First-principles data

strontium dialuminate (C2/c) (+2% uniaxial strain along [010]) was studied in DFT (PBEsol) (remark: without LO-TO splitting), where its top zone-centre optical mode equals 919 cm⁻¹.
Zn5Se4Te (I-4m2) (+2% biaxial strain in the (100) plane) was studied in Stillinger-Weber (force field) (remark: without LO-TO splitting), where its top zone-centre optical mode equals 322 cm⁻¹.
Ti4RuAlN2 (P-6m2) was studied in DFT (PBEsol) (remark: without LO-TO splitting), where its top zone-centre optical mode equals 598 cm⁻¹.
Mo2GaC MAX phase (P6_3/mmc) (+1% biaxial strain in the (0001) plane) was studied in DFT (PBEsol) (remark: without LO-TO splitting), where its top zone-centre optical mode equals 617 cm⁻¹.
Within PET-OMat-S (machine-learned potential), Y3ScIr4 (P4/mmm) (remark: without LO-TO splitting) is found to have a top zone-centre optical mode of 288 cm⁻¹.
Within rev-vdW-DF2, Sn2Ge2STe2Se (Pm) (remark: without LO-TO splitting) is found to have a top zone-centre optical mode of 232 cm⁻¹.
Within AM05, L10 NiPt (P4/mmm) (remark: without LO-TO splitting) is found to have a top zone-centre optical mode of 264 cm⁻¹.
Within r2SCAN+D3(BJ)-ATM, 2H-silver aluminum oxide (remark: without LO-TO splitting) is found to have a top zone-centre optical mode of 813 cm⁻¹. Experiment gives AgAlO2 (3-layer polytype, R-3m) a highest zone-centre phonon of 711 cm⁻¹ (powder, Raman).
Mo2PtAg (Pmm2) was studied in SevenNet-0 (machine-learned potential) (remark: without LO-TO splitting), where its top zone-centre optical mode equals 181 cm⁻¹.
In4Al2NSb5 (Pm) was studied in MACE-MPA-0 (machine-learned potential) (remark: without LO-TO splitting), where its top zone-centre optical mode equals 430 cm⁻¹.
Within r2SCAN meta-GGA, Cs4ZnP2 (R-3m) (+0.8% biaxial strain in the (0001) plane) (remark: without LO-TO splitting) is found to have a top zone-centre optical mode of 413 cm⁻¹.
Within r2SCAN meta-GGA, MgYAu2Hg2 (P-3m1) (on the lattice of MgYAu2Zn2) (remark: without LO-TO splitting) is found to have a top zone-centre optical mode of 242 cm⁻¹.
Hf3Sn (P63/mmc) was studied in r2SCAN meta-GGA (remark: without LO-TO splitting), where its top zone-centre optical mode equals 162 cm⁻¹.
Within r2SCAN meta-GGA, ScCu4In (F-43m) (remark: without LO-TO splitting) is found to have a top zone-centre optical mode of 305 cm⁻¹.
Li4RaSb2 (R-3m) (+1% biaxial strain in the (0001) plane, other dimensions held) was studied in DFT (PBEsol) (remark: without LO-TO splitting), where its top zone-centre optical mode equals 351 cm⁻¹.
Cs2Y2MgCdSe6 (Amm2) was studied in PET-MAD-S 1.6 (machine-learned potential) (remark: without LO-TO splitting), where its top zone-centre optical mode equals 335 cm⁻¹.